Calculated properties

Within r2SCAN and r2SCAN+rVV10, Cd4TeSeS2 in I-42m is found to have an electronic permittivity of 6.34, an ionic permittivity of 3.47, a refractive index of 2.52, a birefringence of 0.006, a reflectance below the gap of 0.186 and an electronic polarisability of 34.3 Å³ per formula unit. Within r2SCAN and HSE06, 6H-perovskite Ba<sub>3</sub>O<sub>9</sub>Ru<sub>2</sub>Y is found to have an electronic permittivity of 5.55, an ionic permittivity of 18.7, a refractive index of 2.36, a birefringence of 0.500, a reflectance below the gap of 0.163 and an electronic polarisability of 31.5 Å³ per formula unit. Within HSE06 hybrid DFT, Ti2O(PO4)2·2H2O in P-1 is found to have an electronic permittivity of 3.12, a refractive index of 1.77, a birefringence of 0.052, a reflectance below the gap of 0.077 and an electronic polarisability of 20.8 Å³ per formula unit. F<sub>6</sub>Pb<sub>2</sub>Zn in P4<sub>2</sub>/ncm, No. 138 was studied in r2SCAN meta-GGA (remark: has imaginary modes), where its electronic permittivity equals 3.19, its refractive index equals 1.79, its birefringence equals 0.042, its reflectance below the gap equals 0.080, its electronic polarisability equals 12.8 Å³ per formula unit and its highest polar longitudinal frequency equals 482 cm-1. r-boron monosulfide in R-3m, No. 166 was studied in r2SCAN and r2SCAN+rVV10, where its electronic permittivity equals 5.91, its ionic permittivity equals 0.49, its refractive index equals 2.43, its birefringence equals 0.618, its reflectance below the gap equals 0.174 and its electronic polarisability equals 4.07 Å³ per formula unit. Within HSE06 hybrid DFT, AsBaFZn in P4/nmm, No. 129 is found to have an electronic permittivity of 6.69, a refractive index of 2.59, a birefringence of 0.644, a reflectance below the gap of 0.196 and an electronic polarisability of 13.4 Å³ per formula unit. h-boron nitride was studied in HSE06 hybrid DFT, where its electronic permittivity equals 3.77, its refractive index equals 1.94, its birefringence equals 0.460, its reflectance below the gap equals 0.103 and its electronic polarisability equals 2.03 Å³ per formula unit. In the lab, it shows an electronic permittivity of 4.95 (hexagonal, in the basal plane, 300 K), a refractive index of 1.952 (3-coordinated, at 589 nm, mean over crystal directions) and a size of the birefringence of 0.9 (hexagonal layered (hBN), single crystal, at 250 nm, optically negative, imaging spectroscopic ellipsometry). Within HSE06 hybrid DFT, GdVO4 in I41/a is found to have an electronic permittivity of 4.40, a refractive index of 2.10, a birefringence of 0.080, a reflectance below the gap of 0.126 and an electronic polarisability of 9.27 Å³ per formula unit. CoF<sub>4</sub>Ni in Cmmm, No. 65 was studied in r2SCAN+U and HSE06, where its electronic permittivity equals 2.43, its ionic permittivity equals 2.84, its refractive index equals 1.56, its birefringence equals 0.031, its reflectance below the gap equals 0.048 and its electronic polarisability equals 5.29 Å³ per formula unit. Ag<sub>2</sub>MgS<sub>4</sub>Sn in P-42m, No. 111 was studied in HSE06 hybrid DFT, where its electronic permittivity equals 5.36, its refractive index equals 2.32, its birefringence equals 0.108, its reflectance below the gap equals 0.158 and its electronic polarisability equals 27.0 Å³ per formula unit. Cs<sub>2</sub>In<sub>2</sub>O<sub>16</sub>Te<sub>6</sub> in P-1, No. 2 was studied in HSE06 hybrid DFT, where its electronic permittivity equals 3.37, its refractive index equals 1.84, its birefringence equals 0.182, its reflectance below the gap equals 0.087 and its electronic polarisability equals 50.5 Å³ per formula unit. CoCu<sub>3</sub>F<sub>8</sub> in P1, No. 1 was studied in HSE06 hybrid DFT, where its electronic permittivity equals 2.34, its refractive index equals 1.53, its birefringence equals 0.083, its reflectance below the gap equals 0.044 and its electronic polarisability equals 11.5 Å³ per formula unit. Within HSE06 hybrid DFT, As<sub>4</sub>SiSnZn<sub>2</sub> in I-4, No. 82 is found to have an electronic permittivity of 11.1, a refractive index of 3.33, a birefringence of 0.021, a reflectance below the gap of 0.290 and an electronic polarisability of 34.3 Å³ per formula unit. MgSnAsP in I212121 was studied in r2SCAN and r2SCAN+rVV10, where its electronic permittivity equals 8.83, its ionic permittivity equals 2.44, its refractive index equals 2.97, its birefringence equals 0.108, its reflectance below the gap equals 0.246 and its electronic polarisability equals 18.0 Å³ per formula unit. Within r2SCAN meta-GGA, Ca<sub>4</sub>Al<sub>6</sub>O<sub>12</sub>(SO<sub>4</sub>) (calcium sulfoaluminate) in I-4, No. 82 is found to have an electronic permittivity of 2.47, an ionic permittivity of 4.81, a refractive index of 1.57, a birefringence of 0.001, a reflectance below the gap of 0.050 and an electronic polarisability of 31.2 Å³ per formula unit. In the lab, Ca4Al6O12(SO4) (cubic) shows a refractive index of 1.568. CaCuSSe<sub>2</sub>Y in Cmcm, No. 63 was studied in HSE06 hybrid DFT, where its electronic permittivity equals 6.53, its refractive index equals 2.56, its birefringence equals 0.100, its reflectance below the gap equals 0.191 and its electronic polarisability equals 20.5 Å³ per formula unit.